First-principles data

crystal, space group, system, functional, unit cell dimension a [Å], unit cell dimension c [Å], density ρ [g/cc], mean NN distance [Å], min. Co–1NN distance [Å], d_max from Co to its first coordination shell [Å], expt.
CeCoGeH, P4/nmm, -1.6% biaxial strain in the (110) plane, r2SCAN, 3.956, 7.307, 7.920, 2.350, 2.342, 2.342, "unstrained CeCoGeH (P4/nmm): a = 4.04, c = 7.735 Å"